DFT results

With GGA-PBEsol, we obtain for cubic MnRhPtSn [F4̄3m] a magnetic moment of 1.08 μ_B/atom.

With HISS, we obtain for tetragonal TiNiIrSn [I4̄m2] a magnetic moment of 0.25 μ_B/atom.

Calculations on hexagonal PrPt₅ [P6/mmm] with GGA-PBEsol yield a magnetic moment of 0.32 μ_B/atom.

With HLE16, we obtain for rhombohedral RbCrS₂ [R3m] a magnetic moment of 0.75 μ_B/atom.

Calculations on tetragonal FeCoNi₂ [P4/mmm] with SCAN yield a magnetic moment of 1.48 μ_B/atom.

Calculations on triclinic LiFeCl₆ [P1̄] (with the lattice vectors of LiRuCl₆) with HSE yield a magnetic moment of 0.00 μ_B/atom.

Calculations on cubic EuPo [Fm3̄m] with GGA-PBEsol yield a magnetic moment of 3.49 μ_B/atom.

Calculations on cubic MnAlTe [F4̄3m] (with the lattice vectors of MnRhTe) with DFT-LDA yield a magnetic moment of 0.94 μ_B/atom.

With optB86b-vdW+SOC, we obtain for paramontroseite VO₂ [Pnma] ((010) biaxial strain, ε = -2.4%) a magnetic moment of 0.33 μ_B/atom.

With r²SCAN+rVV10, we obtain for tetragonal AgNi₂AlO₄ [I4̄2m] ((110) biaxial strain, ε = -1.2%) a magnetic moment of 0.50 μ_B/atom.

Calculations on cubic NbCoNiAl [F4̄3m] (at p = 1.5 GPa) with r²SCAN yield a magnetic moment of 0.41 μ_B/atom.

Calculations on tetragonal MnAl [P4/mmm] (at p = 10 GPa) with HISS yield a magnetic moment of 1.83 μ_B/atom.

Experiment gives Ni3Mn (Pm-3m) a saturation moment per atom of 1.1 μB (Cu3Au(L1_2) type, ordered, extrapolated to 0 K, highest reported value). With GGA-PBEsol, we obtain for Cu3Au-type Ni₃Mn a magnetic moment of 1.13 μ_B/atom.

Calculations on orthorhombic YMn₂SnSi [Cmcm] with GGA-PBEsol yield a magnetic moment of 0.79 μ_B/atom.

Calculations on tetragonal FeCuN [P4/nmm] (at p = 12 GPa) with r²SCAN-L yield a magnetic moment of 0.67 μ_B/atom.

When Co2B (I4/mcm) at ambient pressure is measured, the saturation moment per atom is 0.5222 μB (single crystal, easy-axis spontaneous magnetization from Arrott-Belov plots). With r²SCAN, we obtain for tetragonal Co₂B [I4/mcm] (at p = 8 GPa) a magnetic moment of 0.87 μ_B/atom.